{"formula": "rock-salt BrRb", "sg": "#225", "xc": "DFT (PBEsol)", "atomic volume [A^3/atom]": 40.1, "lab value": "volume = 40.65 Å³/atom (diffraction)"}
{"formula": "antifluorite Rb2S", "xc": "B3LYP", "atomic volume [A^3/atom]": 41.0, "lab value": "volume = 37.31 Å³/atom (diffraction)"}
{"formula": "fluorite CdF2", "xc": "HSE06+D3", "atomic volume [A^3/atom]": 13.0, "lab value": "volume = 13.03 Å³/atom (diffraction)"}
{"formula": "wurtzite-derived N2SiZn", "xc": "DFT (LDA)", "atomic volume [A^3/atom]": 10.0}
{"formula": "cubic perovskite Cl3CsPb", "xc": "MS2", "atomic volume [A^3/atom]": 36.2, "lab value": "volume = 35.22 Å³/atom (diffraction)"}
{"formula": "L12 LuPd3", "xc": "optB86b-vdW", "atomic volume [A^3/atom]": 16.6, "lab value": "volume = 16.43 Å³/atom (diffraction)"}
{"formula": "NaCl-type BrLi", "xc": "r2SCAN+rVV10", "atomic volume [A^3/atom]": 20.1, "lab value": "volume = 20.81 Å³/atom (diffraction)"}
{"formula": "wurtzite BeO", "xc": "PBEsol, at 300 K with vibrations, on the crystal relaxed again in that", "atomic volume [A^3/atom]": 7.0, "lab value": "volume = 6.90 Å³/atom (diffraction)"}
{"formula": "lanthanum vanadium oxide LaVO4", "sg": "#14", "xc": "SCAN", "atomic volume [A^3/atom]": 13.8, "lab value": "volume = 13.91 Å³/atom (diffraction)"}
{"formula": "In4P6S18", "sg": "#14", "xc": "rVV10", "atomic volume [A^3/atom]": 23.0, "lab value": "volume = 22.39 Å³/atom (diffraction)"}
{"formula": "Ba2O15P5Rb", "sg": "#7", "xc": "DFT (LDA)", "atomic volume [A^3/atom]": 14.2, "lab value": "volume = 14.94 Å³/atom (173 K, diffraction)"}
{"formula": "B2Bi2O7Zn", "sg": "#32", "xc": "r2SCANh", "atomic volume [A^3/atom]": 12.1, "lab value": "volume = 12.13 Å³/atom (293 K, diffraction)"}
{"formula": "zinc sulfide ZnS2", "sg": "#205", "xc": "HSEsol", "atomic volume [A^3/atom]": 17.1}
{"formula": "EuVO4", "sg": "I41/amd", "xc": "vdW-DF-cx", "atomic volume [A^3/atom]": 13.9}
{"formula": "perovskite O3TiY", "sg": "#62", "xc": "r2SCAN+rVV10", "atomic volume [A^3/atom]": 11.4, "lab value": "volume = 11.47 Å³/atom (127 K, diffraction)"}
{"formula": "Ba4Cu3Ge20 clathrate", "xc": "PBE+D3", "atomic volume [A^3/atom]": 22.5, "lab value": "volume = 22.53 Å³/atom (diffraction)"}